Crystal & Space group & System & expt. & Method & Remark & Result \\
\hline
Sb$_2$Te$_3$ & Cm, no. 8 & - & Sb2Te3 (R-3m): volume 31.24 Å³/atom (diffraction) & PET-OMAD-S+D3(BJ) (machine-learned potential) & - & volume 30.1 Å³ per atom \\
CsSbSe$_2$ & R3m, no. 160 & - & - & SCAN & doubtful: it includes the strain energy of another functional's geometry & energy of formation -0.73 eV per atom \\
Mg$_3$GaN & Pm$\bar{3}$m, no. 221 & - & - & LAK & - & calculated band gap 0.00 eV \\
InAlTeS2 & Cm & - & - & r2SCAN+D3(BJ) & - & density 4.204 g/cm³; mean distance to the nearest neighbour 2.401 Å; lattice constant a 13.16 Å; lattice constant b 3.852 Å; lattice constant c 10.44 Å; β of the conventional cell 95.28 ° \\
layered lithium cobalt dioxide & - & - & - & vdW-DF-C09 & - & calculated band gap 0.88 eV \\
Fe$_3$Si & Fm$\bar{3}$m, no. 225 & -2.4% uniaxial deformation along [110] & unstrained Fe3Si (D0_3 (AlFe3 type), Fm-3m): saturation moment per atom 1.21 μB (6.5 K) & r2SCAN+rVV10 & - & net moment 1.66 μB per atom \\
3R-AgInO$_2$ & - & - & - & MACE-MPA-0 (machine-learned potential) & - & lowest optical phonon at the zone centre (negative if imaginary) 74.25 cm⁻¹ \\
ZnSe & P3m1 & +3% biaxial strain in the (0001) plane & - & PET-OMAD-S (machine-learned potential) & - & energy relative to the unstrained cell 15.22 meV/atom; mean in-plane stress, positive in tension 3.473 GPa \\
Cd$_5$STe$_4$ & I$\bar{4}$, no. 82 & - & - & DFT (LDA) & - & calculated smallest direct gap 0.631 eV \\
Zr$_2$PtS$_3$Se$_3$ & P3m1, no. 156 & - & - & r2SCAN+D3(BJ) & - & lowest optical phonon at the zone centre (negative if imaginary) 24.16 cm⁻¹ \\
In4GaP2Sb3 & R3m & - & - & SevenNet-l3i5+D3(BJ) (machine-learned potential) & - & volume 29.8 Å³ per atom \\
BSCl & P2$_1$/m, no. 11 & - & - & HSE06+D3 & without LO-TO splitting & top optical phonon 957 cm⁻¹ \\
TaNb$_5$AsBi$_5$ & Imm2, no. 44 & - & - & MACE-MPA-0 (machine-learned potential) & - & energy of formation 0.23 eV per atom \\
HfCoCuAl & Pmm2, no. 25 & - & - & DFT (r2SCAN) & - & density of states within about 0.2 eV of the Fermi level 0.625 states/eV per atom; mean Fermi velocity 3.748 10⁵ m/s; Drude plasma energy (mean over directions) 4.458 eV; resistivity times mean free path, ρλ (mean over directions) 11.14 10⁻¹⁶ Ω m² \\
Ga2Al2B2Sb3P3 & C2 & - & - & DFT (PBEsol) & - & energy of formation 0.00 eV per atom \\
MoWO$_6$ & P$\bar{1}$, no. 2 & - & - & DFT (PBEsol) & doubtful & hole mass (harmonic mean over directions) 2.602 m_e \\
MnAgZnIn & P4mm, no. 99 & -1.5% uniaxial deformation along [110] & - & PET-OMat-S (machine-learned potential) & doubtful: it relaxed to a cell whose proportions differ from the given one's by over 8% & volume 16.9 Å³ per atom \\
TiGa & P4/mmm, no. 123 & in the unit cell of TiAl & - & hybrid DFT (HSE06) & doubtful & density of states within about 0.2 eV of the Fermi level 0.509 states/eV per atom \\
Sc$_5$GaN$_6$ & Pmmm, no. 47 & - & - & SevenNet-0 (machine-learned potential) & - & energy of formation -1.65 eV per atom \\
Pt4Pd3In & I4/mmm & on the lattice of Pt4Pd3Al & - & DFT (PBEsol) & without LO-TO splitting & top optical phonon 235 cm⁻¹ \\
LaAu$_2$Al & R$\bar{3}$m, no. 166 & - & - & rSCAN & - & density of states within about 0.2 eV of the Fermi level 0.718 states/eV per atom; mean Fermi velocity 4.928 10⁵ m/s \\
CaTiO$_3$ & Imma, no. 74 & - & CaTiO3 (Pnma): volume 11.17 Å³/atom (diffraction) & DFT (PBEsol) & - & volume 11.1 Å³ per atom \\
In3AlNP3 & Cm & +3.6% shear strain between [001] and [010] & - & DFT (LDA) & - & energy relative to the unstrained cell 3.413 meV/atom; shear stress 1.483 GPa \\
Sr$_2$Al$_3$Ge & R$\bar{3}$m, no. 166 & in the unit cell of Sr$_2$Al$_3$Sn & - & rSCAN & - & density of states within about 0.2 eV of the Fermi level 0.423 states/eV per atom \\